Computed values

| crystal | space group | system | method | remark | result | measured |
|---|---|---|---|---|---|---|
| WSe2, doped with 10^17.1 cm⁻³ Nb, grown at 600 °C with anion share 0.3 and 10^−3.5 bar of hydrogen, annealed at 425 °C | - | - | Our DFT code (r2SCAN) | an upper limit | decimal logarithm of the compensation charge density in cm⁻³ 12 | - |
| CrUO$_{9}$S | P-1 | (100)-oriented surface | HSE06, with the vacuum from r2SCAN+rVV10 | - | IP_HSE06 9.92 eV; HSE06 electron affinity of the most stable surface 6.04 eV | - |
| GaP grown in a hydrogen ambient (10^−2 bar, 700 °C, anion share 0.2) with Zn at a doping level of 10^19.6 cm⁻³ and given a post-growth anneal at 500 °C | - | - | VASP (PBEsol with hybrid band edges) | - | log₁₀(p/cm⁻³) 18.41; decimal logarithm of the compensation charge density in cm⁻³ 19.11; supersaturation (μ − μ$_{sat}$) 0.181 eV | - |
| Pd$_{2}$B | Pnnm | - | r2SCAN+rVV10 | - | mass per unit volume 9.87 g cm⁻³; energy relative to competing phases -21 meV/atom; cohesive energy per atom 5.34 eV atom⁻¹; N(E$_{F}$) 0.25 per eV per atom | density 9.93 g/cm³ (anti-CaCl2 type, calculated from lattice constants, X-ray) |
| RuCa$_{2}$Si | P4/nmm | - | r2SCAN+rVV10 | - | magnetic moment 0.00 μB per atom | - |
| SiC: 4H-SiC with 3 C, 1 P and 1 H added, and 1 Si removed, in charge state +1, structure 12444f | - | - | Our DFT code (PBEsol) | - | ΔE vs. initial structure 0.96 eV | - |
| diamond (C) synthesized at 1700 °C with boron doping at a level of 10^18.45 cm⁻³ | - | - | VASP (PBEsol) | an upper limit | decimal logarithm of the compensation charge density in cm⁻³ 12 | - |
| LaScO3 | Imma | - | DFT (r2SCAN) | - | cell volume per atom 13.3 Å³ per atom | LaScO3 (Pnma): volume 13.31 Å³/atom (diffraction) |
| Ge: germanium with 2 C and 1 P added, and 4 Ge removed, in charge state +1, structure 1a4364 | - | - | Our DFT code (PBEsol) | - | ΔE vs. initial structure 0.21 eV | - |
| Pd$_{3}$Lu$_{4}$ | I4/mmm | - | DFT (r2SCAN) | - | computed band gap 0.00 eV | - |
| β-gold monoselenide | - | - | r2SCAN+rVV10 | - | cell volume per atom 23.4 Å³ per atom | volume 23.02 Å³/atom (diffraction) |
| InHf$_{2}$N | P6$_{3}$/mmc | - | DFT (r2SCAN) | - | cell volume per atom 16.7 Å³ per atom | - |
| Nb$_{3}$C$_{2}$O$_{2}$ | R-3m | (0001)-oriented surface | DFT (r2SCAN) | - | surface energy 0.08 J/m² | - |
| GaMg$_{2}$B$_{3}$ | P-3m1 | - | DFT (r2SCAN) | - | mass per unit volume 3.58 g cm⁻³; energy relative to competing phases 27 meV/atom; cohesive energy per atom 4.28 eV atom⁻¹; N(E$_{F}$) 0.18 per eV per atom | - |
| Ra3Pd8 | R3m | - | DFT (r2SCAN) | - | E$_{form}$ -0.38 eV atom⁻¹ | - |
| Cu$_{2}$PbO$_{2}$ | C2/c | - | r2SCAN+rVV10 | - | magnetic moment 0.00 μB per atom | - |
| V$_{6}$O$_{2}$N | P-31m | - | DFT (r2SCAN) | - | cell volume per atom 10.5 Å³ per atom | - |
| Th2Rh2Pb | Immm | - | DFT (r2SCAN) | - | mass per unit volume 12.61 g cm⁻³; energy relative to competing phases 129 meV/atom; cohesive energy per atom 5.86 eV atom⁻¹; N(E$_{F}$) 0.36 per eV per atom | - |
| Si:P (60 nm, 1×10²¹ cm⁻³) on Si:B (2×10¹⁸ cm⁻³) annealed 0.001 s at 1250 °C with interstitial ratio C$_{I}$/C$_{I}$* = 0.55 | - | - | r2SCAN solubility by mass action in a pair-diffusion simulation | - | activated dopant concentration at the surface 32.2 10¹⁹ cm⁻³ | - |
| SnS doped to 10^17.5 cm⁻³ with nitrogen and grown at 400 °C with the anion chemical potential a fraction 1 of the way from the anion-poor to the anion-rich limit | - | - | VASP (PBEsol) | - | log₁₀(p/cm⁻³) 19.37; acceptor binding energy 0.00138 eV; decimal logarithm of the compensation charge density in cm⁻³ 17.5; supersaturation (μ − μ$_{sat}$) 0.557 eV | - |
| AuPt$_{2}$Cs | P6$_{3}$/mmc | (0001)-oriented surface | DFT (r2SCAN) | - | surface energy 0.38 J/m² | - |
| Au$_{2}$ThLa | Amm2 | - | DFT (r2SCAN) | - | E$_{form}$ -0.77 eV atom⁻¹ | - |
| Heusler TiRu$_{2}$Si | - | - | r2SCAN+rVV10 | - | E$_{form}$ -0.98 eV atom⁻¹ | - |
| Re3Pd2 | P-3m1 | - | BEEF-vdW | - | cell volume per atom 15.2 Å³ per atom | - |